In5GaAs6 [Pm] (+1.5% biaxial strain in the (010) plane) was studied in PBE, where its energy difference ΔE with respect to the unstrained lattice equals 3.643 meV/atom and its ⟨σ∥⟩ (tension positive) equals 1.507 GPa.
Within MACE-MPA-0 (machine-learned potential), Ca6BiSiN2 [Fm-3m] is found to have a polycrystalline shear modulus in the Voigt-Reuss-Hill approximation of 33.37 GPa, a modulus of elasticity (Hill average) of 80.80 GPa, a C11 of 83.22 GPa, a C12 of 28.20 GPa, a C44 of 37.97 GPa and a Poisson's ratio (Hill) of 0.211.
PbAl2SnO6 [Fm-3m] was studied in PBEsol, where its heat of formation equals -1.9 eV per atom.
As measured, Sn (I41/amd) has a volume of 27.05 Å³/atom (diffraction). simple hexagonal Sn was studied in PBEsol, where its mean atomic volume equals 27 Å3/atom.
Within HSEsol, monoclinic CuC5As3H4S [P21] (under an applied pressure of 4 GPa) is found to have a calculated E_gap of 0.0 eV.
Within LDA (VWN), monoclinic TaCu [C2/m] ((010) plane strained biaxially by +2%) is found to have a density of states within about 0.2 eV of the Fermi energy of 0.763 states/eV per atom.
tetragonal PbTi2SnO6 [P4/mmm] (under an applied pressure of 3 GPa) was studied in PBEsol, where its lattice constant a equals 3.888 angstrom, its lattice constant c equals 7.774 angstrom, its ρ_calc equals 7.316 g cm⁻³, its average nearest-neighbour interatomic distance equals 2.101 angstrom, its smallest first-neighbour distance of tin equals 2.735 angstrom and its distance from Sn to its farthest first-shell neighbor equals 2.749 angstrom.
Within PET-MAD-S 1.6+D3(BJ) (machine-learned potential), hexagonal ordered AlSe0.5S0.5 [P-6m2] is found to have a bulk elastic modulus of 42 GPa.
NaLiTa2O6 [P4/mmm] was studied in PBE (remark: doubtful: it includes the strain energy of another functional's geometry), where its heat of formation equals -2.7 eV per atom.
Within MACE-MPA-0+D3(BJ) (machine-learned potential), rhombohedral BaYbPCl [R3m] is found to have a polycrystalline shear modulus in the Voigt-Reuss-Hill approximation of 22.02 GPa, a modulus of elasticity (Hill average) of 54.30 GPa, a C11 of 60.14 GPa, a C12 of 19.49 GPa, a C13 of 24.27 GPa and a C33 of 48.75 GPa.
Within MACE-MPA-0 (machine-learned potential), spinel Na2WO4 ((001) plane strained biaxially by +1.6%) is found to have an energy difference ΔE with respect to the unstrained lattice of 2.044 meV/atom and a ⟨σ∥⟩ (tension positive) of 1.349 GPa.
As measured, LaGaO3 (perovskite, Pnma) at ambient pressure has a density of 7.208 g/cm³ (from unit-cell volume). Within PBEsol, cubic perovskite LaGaO3 (under an applied pressure of 6 GPa) is found to have a lattice constant a of 3.831 angstrom, a ρ_calc of 7.581 g cm⁻³, an average nearest-neighbour interatomic distance of 2.074 angstrom, a smallest first-neighbour distance of gallium of 1.915 angstrom, a distance from Ga to its farthest first-shell neighbor of 1.915 angstrom and a relative volume change of -2.850 %.
Within WC, a two-dimensional crystal of PbSnS2 (under an in-plane biaxial strain of -0.75%) (remark: doubtful) is found to have a VBM depth below vacuum of 4.8 eV.
tetragonal La2Bi [I4/mmm] ((001) plane strained biaxially by +0.75%) was studied in MACE-MPA-0 (machine-learned potential), where its mean atomic volume equals 35 Å3/atom.
rock-salt CaTe [Fm-3m] was studied in PBE+D3, where its static k value equals 13.
rhombohedral Ga5AlP3Sb3 [R3] (in the Ga5AlAs3Sb3 lattice) was studied in PBEsol, where its density of states within about 0.4 eV of the Fermi energy equals 0.080 states/eV per atom.